compound & space group & system & experimental value & method & remark & bulk elastic modulus [GPa] \\
\hline
W₃MoS₇Te & P3m1, trigonal & - & - & GFN1-xTB (tight binding) & doubtful: it relaxed to a cell whose proportions differ from the given one's by over 8% & 66 \\
Ca2SnO4 & I4/mmm & at 16 GPa & Ca2SnO4 (orthorhombic Pb2PtO4-type, Pbam): bulk modulus = 125 GPa (300 K, high-pressure synchrotron powder XRD) & HSE06 & doubtful: two programs disagree under PBEsol & 203 \\
Ar & Fm3̄m, cubic & under 4 GPa pressure & Ar (fcc, Fm-3m) at ambient pressure: bulk modulus = 2.7 GPa & rVV10 & - & 27 \\
LuAsO₃ & R3m, rhombohedral & - & - & MACE-MPA-0 (machine-learned potential) & - & 79 \\
CrV₈ & I4/mmm, tetragonal & - & - & PBEsol & - & 205 \\
CuCd₅O₆ & P31m, trigonal & - & - & SevenNet-l3i5 (machine-learned potential) & - & 96 \\
Ni₂Fe₂CoMn & P2/m, monoclinic & - & - & PET-OMat-S (machine-learned potential) & - & 82 \\
CdHgSSe & Cm, monoclinic & - & - & SevenNet-l3i5 (machine-learned potential) & - & 48 \\
Pd₅Sr & F4̄3m, cubic & - & - & PET-OMat-S (machine-learned potential) & - & 104 \\
MgSrO₄ & C2, monoclinic & - & - & MACE-MPA-0 (machine-learned potential) & - & 92 \\
FeTa₆Sb₂ & P6̄2m, hexagonal & - & - & HSE06 & - & 202 \\
AlLaO₃ & Imma, orthorhombic & at the lattice parameters of LaVO₃ & unstrained AlLaO3 (R-3c): bulk modulus = 195.8 GPa (average of Carpenter et al.'s measured elastic constants) & PBEsol & - & 148 \\
Pd₇Nb₂ & C2/m, monoclinic & - & - & PET-OMat-S (machine-learned potential) & - & 176 \\
NiCu₂SiSe₄ & Pmn2₁, orthorhombic & - & - & MACE-MPA-0 (machine-learned potential) & - & 65 \\
GaB2N2P & P3m1 & - & - & PET-OMAD-S (machine-learned potential) & - & 205 \\
CuIr₈ & I4/mmm, tetragonal & - & - & r²SCAN & - & 341 \\
TiBaSe₃ & I4/mcm, tetragonal & - & - & PET-MAD-S 1.6 (machine-learned potential) & - & 63 \\
RhLaH₆ & R3̄m, rhombohedral & - & - & PBEsol & - & 72 \\
CaTiN2O8 & C2/m & - & - & MACE-MPA-0 (machine-learned potential) & - & 97 \\
Mn₃W₅ & P4/mmm, tetragonal & - & - & PET-OMat-S (machine-learned potential) & - & 206 \\
SnSc₂MgO₆ & R3, rhombohedral & - & - & PBEsol & - & 166 \\
Pb₂HgMgAs₄ & I4̄, tetragonal & - & - & MACE-MPA-0 (machine-learned potential) & - & 44 \\
TaMnIrNi & Pmmm & - & - & r²SCAN & doubtful & 224 \\
ZnAu₂PdY₄ & R3̄m, rhombohedral & - & - & MACE-MPA-0 (machine-learned potential) & - & 74 \\
Cr₂SrO₅ & P2₁/m, monoclinic & at the lattice parameters of SrV₂O₅ & - & MACE-MPA-0 (machine-learned potential) & - & 29 \\
VSn2 & Fddd & - & - & r²SCAN & - & 103 \\
V2Mn4GeSi & I4mm & - & - & MACE-MPA-0 (machine-learned potential) & - & 199 \\
Hg₂SiSe₄ & I4̄2m, tetragonal & - & - & SG4 & - & 29 \\
KTlCdSnS4 & I222 & - & - & r²SCAN & - & 29 \\
CsLaSeTe & R3m, rhombohedral & - & - & HSE06 & - & 29 \\
Cd₂Pd₅Mg & I4/mmm, tetragonal & - & - & HSE06 & - & 125 \\
In₆N₂P₃As & P3m1, trigonal & - & - & MACE-MPA-0 (machine-learned potential) & - & 69 \\